Computed values

When Na4GeO4 (I-4) is calculated with r²SCAN, the density is 2.40 g cm⁻³ and the energy of cohesion is 3.92 eV atom⁻¹. When matlockite-type BrFPb is calculated with HSE06, the mean atomic volume is 23 Å3/atom. When it is measured, the volume is 22.10 Å³/atom (diffraction). When CuHS (Pmn21) is calculated with HSE06, the theoretical VBM–CBM gap is 2.4 eV. We ran r2SCAN's bands fitted to HSE06's (with spin-orbit coupling) on ordered Na0.25Li0.75H (Cmmm, orthorhombic) (temperature: 600, bands: hse06, doping: 20) and found that its band gap Eg used in the calculation (HSE06 including spin–orbit interaction, overlap counted as negative) is 4.55 eV.